DFT results

rhombohedral In₅NSb₄ (space group R3m) | PET-OMat-S (machine-learned potential) | average volume per atom 32 Å^3/atom
hexagonal ordered Ge₀.₅Si₀.₅O₂ (space group P6₃), biaxially strained by -2% in the (0001) plane | CHGNet 0.3.0+D3(BJ) (machine-learned potential) | average volume per atom 16 Å^3/atom
monoclinic ordered PbSn₂S₁.₅Se₁.₅ (space group Pm), -1% strain applied along the [001] axis | rSCAN | average volume per atom 27 Å^3/atom
Hf3SnSe8 (space group P-3m1), +0.8% biaxial strain in the (0001) plane | PBE+D3(BJ) | average volume per atom 25 Å^3/atom
orthorhombic ordered Si₀.₁₂₅Ge₀.₈₇₅ (space group Pmm2) | PET-MAD-S 1.6 (machine-learned potential) | average volume per atom 23 Å^3/atom
monoclinic silver chromium tin sulfide AgCrSnS₄ (space group P2/m) | PBEsol | average volume per atom 20 Å^3/atom
tetragonal lead tin telluride PbSn₄Te₅ (space group I4/mmm), +1% strain applied along the [100] axis | PBEsol | average volume per atom 32 Å^3/atom
t-ZrO₂, +3.6% strain applied along the [110] axis | PBEsol | average volume per atom 11 Å^3/atom; vs experiment: unstrained ZrO2 (P42/nmc): volume = 11.13 Å³/atom (diffraction)